crystal	space group	case	functional	remark	result	expt.
BiSbAs₂	Pm, no. 6	-	DFT-HSE06	-	calculated E_gap 0.00 eV	-
CdZn₂HgS₃Se	P1, no. 1	-	DFT-PBEsol	-	electron band mass 0.09 m₀	-
CaPdGa₂Ge	I4mm, no. 107	neutral Ca_Pd, 25-atom host supercell, chemical potentials taken from the elemental phases	SevenNet-l3i5 (machine-learned potential)	-	defect formation enthalpy ΔHf 2.07 eV	-
Mg₂Nb₂O₇	P1̄, no. 2	neutral V_O (site 5 of 7), 44-site supercell	DFT-PBEsol	-	calculated max. energy gap near EF 2.335 eV; calculated electronic gap between occupied and empty levels 1.017 eV	-
Pt3Cu4	R3m	(11-20) surface, 4.0 Å film	DFT-r2SCAN	-	average DOS within approximately ±0.2 eV of the Fermi level 1.098 states/eV per atom	-
V₅Cr₄Zn (101) surface	P4/mmm, no. 123	5.7 Å thick film	DFT-r2SCAN	-	mean NN distance 2.339 Å; height difference between the highest and lowest nuclei in the film 4.913 Å; minimum nearest-neighbour distance 2.229 Å	-
Au₂Ag₁₂In₅ (100) surface	C2/m, no. 12	13.1 Å thick film	DFT-r2SCAN	-	electron work function 4.26 eV	-
KAlSeS	C2	-	MVS	doubtful	hole effective mass (harmonic mean over directions) 2.038 m₀	-
MgBiS2Br	C2/m	-	HISS	-	electron band mass 0.42 m₀	-
Ni2In2Bi	P3m1	neutral Ni-on-Bi antisite, 30-atom cell, from the pure elements	DFT-r2SCAN	-	defect formation enthalpy ΔHf -0.23 eV	-
ordered GaP₀.₁₂₅As₀.₈₇₅	Cm, no. 8	Zn_Ga (site 2 of 8), 1 out of 16	DFT-HSE06	-	calculated max. energy gap near EF 1.272 eV; calculated electronic gap between occupied and empty levels 0.000 eV	-
Mn2Ag2AlS6	-	(010) film, about 10 Å thick (on the ordered crystal's own axes), with O for the outermost S	DFT-PBEsol	-	net magnetic moment μ 0.51 Bohr magnetons per atom	-
Ta₇W₅	Cmmm, no. 65	-	r²SCAN+SOC	-	average DOS within approximately ±0.4 eV of the Fermi level 0.806 states/eV per atom	-
Ta₂GaC MAX phase	P6₃/mmc, no. 194	Pb_Ta, 1 out of 16	rev-vdW-DF2	-	average DOS within approximately ±0.4 eV of the Fermi level 0.381 states/eV per atom	-
WAg	Cmme, no. 67	-	r²SCAN+SOC	-	heat of formation 0.37 eV atom⁻¹	-
La2TiIr3Si4	P-4m2	neutral H interstitial, 30-atom cell, from the pure elements	rev-vdW-DF2	doubtful: it includes the strain energy of another functional's geometry	defect formation enthalpy ΔHf 0.09 eV	-
Pt₅NiCu₆ (001) surface	Immm, no. 71	11.4 Å thick film	DFT-HSE06	-	net magnetic moment μ 0.09 Bohr magnetons per atom	-
Hf₂SnSSe₅	Cm, no. 8	Bi_Se (site 3 of 3), 1 out of 30	optB88-vdW	-	calculated electronic gap between occupied and empty levels 0.000 eV	-
CuTa2O6	P-1	-	DFT-r2SCAN	not the ground state	volume per atom 12.4 Å3/atom	-
Ni₅Cu (101) surface	P4/mmm, no. 123	7.2 Å thick film	DFT-r2SCAN	-	electron work function 4.39 eV	-
AgNi₅Te₈	I4̄m2, no. 119	neutral Ag_Te (next to 4 Ni), 28-site supercell	DFT-HSE06	-	average DOS within approximately ±0.4 eV of the Fermi level 0.416 states/eV per atom	-
ordered In₀.₅Ga₀.₅Se	P3m1, no. 156	neutral V_Se (site 4 of 4), 32-site supercell	PBE0@PBE	doubtful	calculated max. energy gap near EF 1.309 eV; calculated electronic gap between occupied and empty levels 1.309 eV	-
Au₂In	I4/mcm, no. 140	-	DFT-PBEsol	without LO-TO splitting	maximum zone-center phonon frequency (no LO-TO splitting) 174 cm-1	-
ordered GaSe₀.₅S₀.₅	R3m, no. 160	neutral Ga_S, 28-atom host supercell, chemical potentials taken from the elemental phases	DFT (LDA)	doubtful: it includes the strain energy of another functional's geometry	defect formation enthalpy ΔHf 3.32 eV	-
Sr₂AgBi	Fm3̄m, no. 225	-	r²SCAN+D4	-	heat of formation -0.71 eV atom⁻¹	-
InAl₂PSb₂	P3m1, no. 156	neutral Al_Sb (next to 1 Al and 3 In), 54-atom host supercell, chemical potentials taken from the elemental phases	optB86b-vdW	doubtful: it includes the strain energy of another functional's geometry	defect formation enthalpy ΔHf 0.87 eV	-
CaAuInGa	C2/m, no. 12	-	HSEsol+SOC	-	calculated E_gap 0.00 eV	-
PtB	-	(100) film, about 8 Å thick, with Pd for the outermost Pt	HSE12	-	electron work function 4.54 eV	-
W₃Al₈	-	slab cut parallel to the (100) plane, ~13 Å slab cut parallel to {320} of the tetragonal parent structure, with Cu occupying the outermost Al sites	DFT-HSE06	-	average DOS within approximately ±0.2 eV of the Fermi level 0.142 states/eV per atom	-
HfPd₂Cu (100) surface	Pmmn, no. 59	9.1 Å thick film	OFR2	-	calculated E_gap 0.00 eV	-
Cd3PbTa4O14	R-3m	-	DFT-HSE06	-	mass density 8.605 g cm⁻³; mean NN distance 2.049 Å; length of lattice vector a 7.392 Å; unit-cell edge length c 18.26 Å; average distance d_avg from Pb to the 2 nearest atoms 2.507 Å; average distance d_avg from Cd to the 2 nearest atoms 2.200 Å	-
L21 HfCu₂Al	-	-	DFT-r2SCAN	-	length of lattice vector a 6.160 Å	a = 6.172 Å